DFT results

Ga2Al2Se3S (P3m1, trigonal), at 4 GPa
functional: rev-vdW-DF2
theoretical energy band gap: 0.70 eV

CoCr2SnO6 (R3, rhombohedral)
functional: BEEF-vdW
theoretical energy band gap: 0.74 eV

NbCo3Ge2 (P63/mmc, hexagonal)
functional: MS2
theoretical energy band gap: 0.00 eV

Pb6S2SeTe3 (C2/m, monoclinic)
functional: r²SCAN0
theoretical energy band gap: 1.79 eV

Co2NiPd3 (P3m1, trigonal), on the lattice of Co2NiCu3
functional: LDA
theoretical energy band gap: 0.00 eV

HfGe3 (Cmcm)
functional: r²SCAN+SOC
theoretical energy band gap: 0.00 eV

B-ditantalum pentoxide, +0.75% uniaxial strain along [100]
functional: GW (G0W0 from r²SCAN)
theoretical energy band gap: 4.63 eV
expt.: Ta2O5 (phase not stated): band gap 4.0 eV (n-type)

Rb2CdTiO4 (I-4, tetragonal), on the lattice of K2CdTiO4
functional: DD-r²SCANH
theoretical energy band gap: 6.32 eV

nickelous oxide (NiO) (R-3m, rhombohedral), -0.75% uniaxial strain along [1-100]
functional: HSE06
remark: doubtful: the k-points may have missed a band edge, or a crossing of bands
theoretical energy band gap: 4.68 eV
expt.: unstrained NiO (R-3m): band gap 4.0 eV (powder, O K-edge x-ray emission and absorption)

In4Sn4BiSb3 (Pm)
functional: MS0
theoretical energy band gap: 0.00 eV

MgLuNi4 (F-43m, cubic)
functional: PBEsol+SOC
theoretical energy band gap: 0.00 eV

SrBiSeS (R3m, rhombohedral)
functional: HSE06
theoretical energy band gap: 0.00 eV

C10H12P2O4 (P-1, triclinic), at 1 GPa
functional: HSE06+D3
theoretical energy band gap: 4.72 eV

CB4Cl6O (R3m, rhombohedral)
functional: SCAN0
theoretical energy band gap: 6.46 eV

PdGe3P4 (I-42m), on the lattice of PdSi3P4
functional: PBEsol
theoretical energy band gap: 0.00 eV

ZnIn3AsTe4 (P1, triclinic), P1 order with 44% unlike pairs
functional: HSE06
theoretical energy band gap: 1.37 eV

TiPdGe (P-62m, hexagonal), +2.4% uniaxial strain along [0001]
functional: HSE06
theoretical energy band gap: 0.00 eV

H5NCl2 (Imm2, orthorhombic)
functional: r²SCAN+rVV10
theoretical energy band gap: 5.93 eV

La6Co2Mn (P-31m, trigonal)
functional: r2SCAN
theoretical energy band gap: 0.00 eV

Ba2TlSbO6 (Fm-3m, cubic)
functional: LDA (VWN)
theoretical energy band gap: 0.00 eV

SiSn (P3m1, trigonal)
functional: GW (G0W0 from r²SCAN)
theoretical energy band gap: 0.94 eV

LiYBr4 (P2/m, monoclinic), +2% uniaxial strain along [010]
functional: HSEsol
theoretical energy band gap: 4.28 eV

low-temperature monoclinic BaBiO3 (P21/c), +3% biaxial strain in the (001) plane, other dimensions held
functional: HSE06
theoretical energy band gap: 0.65 eV

HgInGa4Se8 (P-42m, tetragonal), +1% biaxial strain in the (001) plane
functional: HSE06
theoretical energy band gap: 0.00 eV